formula & space group & case & theory & remark & result & measured \\
\hline
CrB-type yttrium monosilicide & - & - & hybrid DFT (HSE06) & - & density of electronic states g(E) within roughly 0.4 eV on either side of the Fermi level 0.413 states/eV per atom & - \\
Ta4N5 & I4/m & (100) surface, 6.8 Å film & hybrid DFT (HSE06) & - & work function Φ 2.80 eV & - \\
SrPtGa$_3$ intermetallic & I4mm, No. 107 & Zn atom occupying a Pt lattice site (ZnPt), substituted fraction x = 1/5 & hybrid DFT (HSE06) & - & energy of substitution 1.61 eV & - \\
triclinic CuWO4 & P-1 & - & AM05 & not the ground state & magnetization M 0.02 Bohr magnetons per atom & - \\
TaCo$_2$Al intermetallic & Fm$\bar{3}$m, No. 225 & - & HSE12s & - & density of electronic states g(E) within roughly 0.4 eV on either side of the Fermi level 0.296 states/eV per atom; electron spin polarization in an energy window around E$_F$ -30.27 %; max. atomic spin moment m$_s$ 1.754 μB & ordered moment = 0.75 μB (for Co) \\
niobium vanadium carbide NbV$_2$C$_2$ & R$\bar{3}$m, No. 166 & (11$\bar{2}$0) slab, 6.0 Å thin film & SevenNet-0 (machine-learned potential) & - & surface energy per unit area 2.88 J/m² & - \\
Y4CuZn2Ga & R-3m & - & MACE-MPA-0 (machine-learned potential) & - & E$_{form}$ -0.40 eV atom⁻¹ & - \\
Ba$_2$Mg$_6$Sn$_3$ intermetallic & P$\bar{6}$2m, No. 189 & (10$\bar{1}$0) slab, 7.6 Å thin film & HISS & - & calculated electronic band gap 0.00 eV & - \\
CoPtNiAl & R3m & (11-20) surface, 6.7 Å film & DFT-PBEsol & - & magnetization M 0.50 Bohr magnetons per atom & - \\
Rb2LiLuCl6 & Fm-3m & neutral Lu vacancy, 40-atom cell, from the pure elements & DFT (r2SCAN) & doubtful: it includes the strain energy of another functional's geometry & formation energy 12.53 eV & - \\
Y$_6$Ru$_5$Ag intermetallic & Immm, No. 71 & (001) slab, 7.2 Å thin film & DFT-PBEsol & - & surface energy per unit area 1.79 J/m² & - \\
strontium bismuth oxide Sr$_3$BiO$_6$ & R$\bar{3}$, No. 148 & Ba atom occupying a Sr lattice site (BaSr) (site 2 of 2), x_Ba = 16.7% & DFT-PBEsol & - & density of electronic states g(E) within roughly 0.4 eV on either side of the Fermi level 1.021 states/eV per atom & - \\
PdAg$_5$ intermetallic & Cmmm, No. 65 & - & hybrid DFT (HSE06) & - & density of electronic states g(E) within roughly 0.2 eV on either side of the Fermi level 0.214 states/eV per atom & - \\
Sr$_3$CaGe$_2$S$_8$ & C2, No. 5 & - & LMBJ & - & hole effective mass (harmonic mean over directions) 1.136 m₀ & - \\
Sr3Lu4O9 & R3 & neutral Lu vacancy (site 4 of 4), 32-atom cell & WC & - & net spin magnetization integrated over the cell 3 μB; max. atomic spin moment m$_s$ 0.443 μB & - \\
cesium strontium tin selenide Cs$_2$SrSn$_2$Se$_4$ & C2/m, No. 12 & - & SG4 & - & CBM effective mass 0.33 m₀ & - \\
MgPb$_4$S$_4$Se & Imm2, No. 44 & (100) slab, 6.1 Å thin film & PET-MAD-S 1.6 (machine-learned potential) & - & surface energy per unit area 0.75 J/m² & - \\
Ti$_3$Ru intermetallic & Immm, No. 71 & (010) slab, 6.7 Å thin film & DFT (LDA) & - & surface energy per unit area 2.42 J/m² & - \\
tricalcium aluminate (Ca$_3$Al$_2$O$_6$) & I4/mmm, No. 139 & (101) slab, 3.6 Å thin film & WC & - & EA 2.04 eV & - \\
mercury zinc sulfide HgZnS$_2$ & Pmc2$_1$, No. 26 & (010) slab, 20.7 Å thin film & vdW-DF-C09 & - & valence band maximum below the vacuum level 5.65 eV & - \\
Pt$_3$SeS$_5$ & Cm, No. 8 & free-standing 2D crystal, layer count 1 & rev-vdW-DF2 & - & hole effective mass (harmonic mean over directions) 1.237 m₀ & - \\
orthorhombic yttrium indium oxide & - & - & HISS & - & calculated minimum direct band gap 5.217 eV & - \\
Ca$_2$Ni$_6$Cu$_3$Ag intermetallic & Imm2, No. 44 & - & DFT (r2SCAN) & - & V/N 14.3 Å^3/atom & - \\
Nb$_2$CuZn$_3$ intermetallic & P6$_3$/mmc, No. 194 & - & hybrid DFT (HSE06) & doubtful: it includes the strain energy of another functional's geometry & E$_{form}$ -0.09 eV atom⁻¹ & - \\
A15 triniobium aluminide & - & Mg atom occupying a Nb lattice site (MgNb), substituted fraction x = 1/24 & r2SCAN+rVV10 & - & density of electronic states g(E) within roughly 0.4 eV on either side of the Fermi level 0.979 states/eV per atom & - \\
tantalum diboride (TaB$_2$) & P$\bar{3}$m1, No. 164 & Lu atom occupying a Ta lattice site (LuTa), substituted fraction x = 1/18 & DFT (r2SCAN) & - & cell length a 3.093 Å; lattice constant c 3.325 Å; average distance from the impurity site to the 12 nearest atoms 2.458 Å; per-atom volume change ΔV/V$_0$ 0.730 % & - \\
titanium antimonide Ti$_5$Sb & Cmmm, No. 65 & (010) slab, 13.0 Å thin film & r2SCAN+SOC & - & density of electronic states g(E) within roughly 0.2 eV on either side of the Fermi level 1.426 states/eV per atom & - \\
Nb$_2$PtGa$_3$ intermetallic & P6$_3$/mmc, No. 194 & neutral Pt-site vacancy (VPt), 36-atom cell, chemical potentials of the pure elements & r2SCAN+rVV10 & - & formation energy 2.29 eV & - \\
Y2CuNi3Ge4 & P-4m2 & As substituting for Ge (site 2 of 3), 1 in 12 & DFT (r2SCAN) & - & cell length a 4.076 Å; lattice constant c 9.620 Å; average distance from the impurity site to the 4 nearest atoms 2.336 Å; per-atom volume change ΔV/V$_0$ 0.207 % & - \\
tantalum niobium nitride TaNb$_2$N$_3$ & Imm2, No. 44 & W atom occupying a Nb lattice site (WNb) (site 2 of 2), substituted fraction x = 1/8 & TM & doubtful: it includes the strain energy of another functional's geometry & energy of substitution 1.84 eV & - \\
iron gallium sulfide Fe$_2$Ga$_2$S$_5$ & - & In atom occupying a Fe lattice site (InFe) in a sheet, substituted fraction x = 1/8 & TM & not the ground state; doubtful & work function Φ 4.33 eV & - \\
BeZnSe2 & Pmc21 & (010) surface, 13.2 Å film & hybrid DFT (HSE06) & - & calculated minimum direct band gap 3.396 eV & - \\